{"compound": "A15 Mo₃Ga", "method": "r2SCAN", "volume per atom [Å³ per atom]": 15.1, "observed": "volume = 15.05 Å³/atom (45 K, diffraction)"}
{"compound": "CsCl-type PdCa", "space_group": "#221", "method": "PBEsol", "volume per atom [Å³ per atom]": 20.9}
{"compound": "B2 rhodium aluminide", "method": "PBEsol", "volume per atom [Å³ per atom]": 13.1}
{"compound": "AuIn2", "space_group": "Fm-3m", "system": "+0.8% biaxial strain in the (001) plane", "method": "PET-OMat-S (machine-learned potential)", "volume per atom [Å³ per atom]": 24.7, "observed": "unstrained AuIn2 (Fm-3m): volume = 22.91 Å³/atom (diffraction)"}
{"compound": "6H-SiC", "space_group": "P63mc", "system": "started as P63mc", "method": "PBEsol", "volume per atom [Å³ per atom]": 10.4, "observed": "volume = 10.36 Å³/atom (6-layer polytype, diffraction)"}
{"compound": "YAuGe", "space_group": "P63mc", "method": "r2SCAN", "volume per atom [Å³ per atom]": 20.9, "observed": "volume = 20.52 Å³/atom (diffraction)"}
{"compound": "delafossite silver indium oxide", "system": "+1% equibiaxial strain in (0001)", "method": "SCAN", "volume per atom [Å³ per atom]": 14.9, "observed": "unstrained AgInO2 (R-3m): volume = 14.63 Å³/atom (diffraction)"}
{"compound": "ordered Mg₀.₅Zn₀.₅O", "space_group": "#187", "method": "rigid-ion Morse (force field)", "volume per atom [Å³ per atom]": 11.0}
{"compound": "Ba₄SeO₃", "space_group": "#221", "method": "PBEsol", "volume per atom [Å³ per atom]": 25.4}
{"compound": "kotulskite (palladium monotelluride)", "space_group": "#194", "method": "PBEsol", "volume per atom [Å³ per atom]": 21.0, "observed": "volume = 21.17 Å³/atom (diffraction)"}
{"compound": "Nb₃Ni", "space_group": "#221", "method": "PBE", "volume per atom [Å³ per atom]": 16.4}
{"compound": "fcc calcium", "space_group": "#225", "system": "P = 3 GPa", "method": "LDA", "volume per atom [Å³ per atom]": 33.5, "observed": "Ca (Fm-3m) at ambient pressure: volume = 43.93 Å³/atom (298 K, diffraction)"}